We ran RPBE on TlScS2 (thallium scandium sulfide) (space group P63/mmc) (+2% (0001) biaxial strain) and found that its volume is 25.3 Å3/atom.

When ThCr2Si2-type KNi2Se2 (3 GPa) is calculated with PET-MAD-S 1.6 (machine-learned potential), the volume is 18.7 Å3/atom. Measurements on KNi2Se2 (I4/mmm) at ambient pressure find a volume of 20.49 Å³/atom (diffraction).

When rock-salt lithium chloride (-2% uniaxial strain parallel to [111]) is calculated with PET-MAD-S 1.6 (machine-learned potential), the volume is 16.6 Å3/atom. As measured, unstrained LiCl (Fm-3m) has a volume of 17.00 Å³/atom (diffraction).

We ran RPBE on lead zirconate (PbZrO3) (space group Amm2) (-1.5% (100) biaxial strain) and found that its volume is 15.1 Å3/atom. In experiments on unstrained PbZrO3 (Amm2), the volume is 14.36 Å³/atom (diffraction).

When Ba2GaTaO6 (barium gallium tantalum oxide) (space group P4/mmm) (+2.4% (100) biaxial strain) is calculated with DFT (PBE), the volume is 14.3 Å3/atom.

We ran revTPSS on Hf2Rh intermetallic (space group I4/mcm) and found that its volume is 18.9 Å3/atom.

We ran SevenNet-l3i5 (machine-learned potential) on NiCdIn8 intermetallic (space group C222) and found that its volume is 25.2 Å3/atom.

When Co2IrSi6 (cobalt iridium silicide) (space group Immm) is calculated with DFT (PBE), the volume is 13.7 Å3/atom.

When GaBNP (space group P-6m2) (+2.4% uniaxial strain along [11-20]) is calculated with revPBE+D3(BJ), the volume is 14.3 Å3/atom.

We ran PET-MAD-S 1.6 (machine-learned potential) on SiGe5 (space group P21) and found that its volume is 20.4 Å3/atom.

We ran DFT (PBE) on α-bismuth ferrite (-2.25% (0001) biaxial strain) and found that its volume is 12.4 Å3/atom. Experiment gives unstrained BiFeO3 (R3c) a volume of 12.46 Å³/atom (298 K, diffraction).

When Tl3AsSe2S (space group Cm) is calculated with DFT-LDA, the volume is 26.1 Å3/atom.

When HgCl (space group I4/mmm) is calculated with rev-vdW-DF2, the volume is 27.6 Å3/atom. Experiment gives it a volume of 27.35 Å³/atom (diffraction).

When AlB2-type yttrium diboride (space group P6/mmm) (+1.5% uniaxial strain parallel to [1-100]) is calculated with rSCAN, the volume is 12.2 Å3/atom. Experiment gives unstrained YB2 (P6/mmm) a volume of 11.98 Å³/atom (diffraction).

When Pt4Pd3NiSi8 (space group Pm) (+2% biaxial strain in the (001) plane) is calculated with MACE-MPA-0 (machine-learned potential), the volume is 15.0 Å3/atom.

We ran SevenNet-l3i5 (machine-learned potential) on ScCuO2 (scandium copper oxide) (space group P3m1) and found that its volume is 12.0 Å3/atom. In the lab, ScCuO2 (P63/mmc) shows a volume of 12.77 Å³/atom (50 K, diffraction).

We ran SCAN on simple cubic tin and found that its volume is 28.4 Å3/atom. In experiments on Sn (I41/amd), the volume is 27.05 Å³/atom (diffraction).

We ran SevenNet-0 (machine-learned potential) on MoFeB (molybdenum iron boride) (space group Fmmm) (+1% (001) biaxial strain) and found that its volume is 11.0 Å3/atom.

We ran r²SCAN+D3(BJ) on PaOBr3 (space group C2/m) and found that its volume is 29.1 Å3/atom. As measured, PaOBr3 (C2/m) has a volume of 27.98 Å³/atom (diffraction).

When γ-pentatantalum trisilicide (-2% (0001) biaxial strain) is calculated with PET-OMAD-S (machine-learned potential), the volume is 15.3 Å3/atom. As measured, unstrained Ta5Si3 (I4/mcm) has a volume of 15.76 Å³/atom (diffraction).

When defect chalcopyrite cadmium gallium telluride (space group I-4) (-1.5% uniaxial strain parallel to [001]) is calculated with DFT (PBEsol), the volume is 31.2 Å3/atom. Measurements on unstrained CdGa2Te4 (I-4) find a volume of 31.32 Å³/atom (diffraction).

When D022 VNi3 (space group I4/mmm) (6 GPa) is calculated with DFT (PBE), the volume is 11.0 Å3/atom. Experimentally, VNi3 (I4/mmm) at ambient pressure has a volume of 11.14 Å³/atom (diffraction).

We ran DFT-LDA on pyrite-type magnesium peroxide (+1% (110) biaxial strain) and found that its volume is 9.2 Å3/atom.

When PbSnSSe (space group P-6m2) is calculated with rev-vdW-DF2, the volume is 35.7 Å3/atom.

When orthorhombic BiNiO3 (space group Pnma) (+2% biaxial strain in the (001) plane) is calculated with DFT-LDA, the volume is 10.9 Å3/atom.

We ran MS2 on BaCaZr2O6 (space group I-42m) and found that its volume is 13.9 Å3/atom.

We ran DFT-LDA on TaTe2 (space group P63/mmc) and found that its volume is 25.6 Å3/atom. In experiments on TaTe2 (C2/m), the volume is 26.32 Å³/atom (diffraction).

When Co2NiCu intermetallic (space group Pmm2) (-2.4% (001) biaxial strain) is calculated with r2SCAN meta-GGA, the volume is 10.6 Å3/atom.

When wurtzite lithium fluoride is calculated with PET-MAD-S 1.6 (machine-learned potential), the volume is 9.9 Å3/atom. In the lab, LiF (Fm-3m) shows a volume of 8.17 Å³/atom (diffraction).

When AgCu2Sn (space group P4/mmm) is calculated with DFT-LDA, the volume is 15.0 Å3/atom.

We ran PET-MAD-S 1.6 (machine-learned potential) on ordered MgS0.2Te0.8 (space group R3m) and found that its volume is 31.3 Å3/atom.

When HfNbN2 (hafnium niobium nitride) (space group P-3m1) is calculated with DFT (PBEsol), the volume is 10.9 Å3/atom.